First-principles data

| Compound | Symmetry | System | measured | Theory | Result |
|---|---|---|---|---|---|
| Hf2TaSe4Te2 | P3m1 | - | - | r2SCAN+D3(BJ) | cell parameter a 3.732 Å; c 19.28 Å; ρ 7.919 g/cc; nearest-neighbor distance averaged over all atoms 2.687 Å |
| Cs2PoBrCl5 | I4mm | - | - | r²SCAN | cell parameter a 7.625 Å; c 10.69 Å; ρ 3.911 g/cc; nearest-neighbor distance averaged over all atoms 2.893 Å; shortest Cl nearest-neighbour distance 2.613 Å; longest Cl bond length in the first coordination shell 2.622 Å |
| CsWBr6 | R-3m | - | - | r²SCAN | cell parameter a 10.24 Å; c 9.235 Å; ρ 4.731 g/cc; nearest-neighbor distance averaged over all atoms 2.651 Å; shortest W nearest-neighbour distance 2.491 Å; longest W bond length in the first coordination shell 2.491 Å |
| Mg2LaPtGa | I4mm | - | - | PBEsol | cell parameter a 4.188 Å; c 12.32 Å; ρ 6.955 g/cc; nearest-neighbor distance averaged over all atoms 2.748 Å |
| MgZr3N | Pmmm | - | - | r²SCAN | cell parameter a 3.330 Å; b-axis lattice constant 4.427 Å; c 6.490 Å; ρ 5.416 g/cc; nearest-neighbor distance averaged over all atoms 2.435 Å; shortest Zr nearest-neighbour distance 2.213 Å |
| KRhTe2 | R-3m | - | - | r²SCAN | cell parameter a 4.107 Å; c 23.15 Å; ρ 5.853 g/cc; nearest-neighbor distance averaged over all atoms 2.899 Å |
| Li2MgCdBiSb | Pmm2 | - | - | HSE06 | cell parameter a 4.760 Å; b-axis lattice constant 4.761 Å; c 6.720 Å; ρ 5.247 g/cc; nearest-neighbor distance averaged over all atoms 2.897 Å; shortest Bi nearest-neighbour distance 2.909 Å |
| CsPbBiCl6 | P312 | - | - | r²SCAN | cell parameter a 7.372 Å; c 7.537 Å; ρ 3.566 g/cc; nearest-neighbor distance averaged over all atoms 2.837 Å |
| Ge6SiC | R3m | [0001] axis strained uniaxially by +0.5% | - | r²SCAN | cell parameter a 3.818 Å; c 37.59 Å; ρ 4.995 g/cc; nearest-neighbor distance averaged over all atoms 2.248 Å; shortest Si nearest-neighbour distance 1.892 Å; longest Si bond length in the first coordination shell 1.892 Å |
| Ba2ScO3Cl | P4/nmm | - | - | r²SCAN | cell parameter a 4.201 Å; c 14.89 Å; ρ 5.095 g/cc; nearest-neighbor distance averaged over all atoms 2.380 Å |
| Ta2O5 | Cmmm | - | Ta2O5 (rhombic): density 8.2 g/cm³ | HSE06 | cell parameter a 3.836 Å; b-axis lattice constant 13.02 Å; c 3.849 Å; ρ 7.634 g/cc; nearest-neighbor distance averaged over all atoms 1.931 Å; shortest Ta nearest-neighbour distance 1.897 Å |
| Sn4Ge7Si | P3m1 | - | - | r²SCAN | cell parameter a 4.186 Å; c 20.94 Å; ρ 5.285 g/cc; nearest-neighbor distance averaged over all atoms 2.547 Å; shortest Sn nearest-neighbour distance 2.600 Å; longest Sn bond length in the first coordination shell 2.733 Å |
| tetragonal GeP | - | - | a = 3.544, c = 5.581 Å (tetragonal high-pressure phase (distorted NaCl), quenched, X-ray precession photographs), density 4.9 g/cm³ (tetragonal high-pressure phase (distorted NaCl), quenched, X-ray density) | r²SCAN | cell parameter a 3.535 Å; c 5.723 Å; ρ 4.810 g/cc; nearest-neighbor distance averaged over all atoms 2.384 Å |
| orthorhombic KCN | Pmmn | - | a = 4.187 Å (45 K, time-of-flight neutron powder diffraction, on the paper's own axes); KCN (cubic, Fm-3m): density 1.553 g/cm³ (single crystal, 298 K) | r²SCAN | cell parameter a 4.200 Å; b-axis lattice constant 6.082 Å; c 5.302 Å; ρ 1.597 g/cc; nearest-neighbor distance averaged over all atoms 1.729 Å; shortest C nearest-neighbour distance 1.169 Å |
| CuHg2AlS4 | I-42m | - | - | r²SCAN | cell parameter a 5.537 Å; c 11.43 Å; ρ 5.878 g/cc; nearest-neighbor distance averaged over all atoms 2.354 Å; avg. distance from S to its 4 NNs 2.430 Å |
| In2Ga2BAs5 | I-4m2 | [110] axis strained uniaxially by +1.5% | - | r²SCAN | cell parameter a 3.988 Å; c 29.00 Å; ρ 5.434 g/cc; nearest-neighbor distance averaged over all atoms 2.421 Å; shortest In nearest-neighbour distance 2.593 Å; longest In bond length in the first coordination shell 2.602 Å |